Calculated properties

ScMn2Al5 (space group I4/mmm, tetragonal), -0.8% biaxial strain in the (001) plane by DFT-PBEsol => density of states within about 0.4 eV of the Fermi level 0.427 states/eV per atom, largest spin moment on one atom 2.192 μB, energy relative to the unstrained cell 1.611 meV/atom, mean in-plane stress, positive in tension -2.176 GPa
Ti2Co5NiAl4 (space group I4/mmm, tetragonal), +1.5% uniaxial strain along [001] by SevenNet-0 (machine-learned potential) => energy relative to the unstrained cell 0.898 meV/atom, uniaxial stress, positive in tension 1.498 GPa
Cu4Al2InBS8 (space group C2), -0.5% biaxial strain in the (001) plane by SCAN => calculated band gap 1.76 eV
Hf2CoCu3Al2 (space group P3m1, trigonal), -0.8% uniaxial strain along [11-20] by GAM => volume 15.1 Å³/atom
La3Cu (space group Pnma), +0.75% biaxial strain in the (001) plane by PET-MAD-S 1.6 (machine-learned potential) => volume 30.5 Å³/atom
Fe5CoPd2Ni2 (space group P4/mmm), +2% biaxial strain in the (001) plane, other dimensions held by HISS => net moment 2.04 μB/atom
BaScAl2O6 (space group R-3, rhombohedral) by SCAN (remark: doubtful: it includes the strain energy of another functional's geometry) => energy of formation -3.15 eV/atom
Ta2Os (space group P-3m1) by MACE-MPA-0 (machine-learned potential) => elastic constant C44 84.44 GPa, Poisson's ratio (Hill average) 0.369, longitudinal speed of sound in a polycrystal 4.819 km/s, transverse speed of sound in a polycrystal 2.197 km/s, elastic Debye temperature 288.3 K
C10H8Br2Fe (space group P21, monoclinic), at 4 GPa by PET-OMat-S+D3(BJ) (machine-learned potential) => volume 9.4 Å³/atom; vs experimental value: C10H8Br2Fe (P21) at ambient pressure: volume = 11.53 Å³/atom (100 K, diffraction)
H2TeNF5 (space group P21, monoclinic) by GW (G₀W₀@HSE06) => calculated band gap 7.10 eV
TiFe3PtNi (space group Pm, monoclinic), on the lattice of MnFe3PtNi by DFT-PBEsol => net moment 0.92 μB/atom
GaAl4AsSb4 (space group Imm2, orthorhombic) by PET-OMAD-S+D3(BJ) (machine-learned potential) => energy of formation -0.08 eV/atom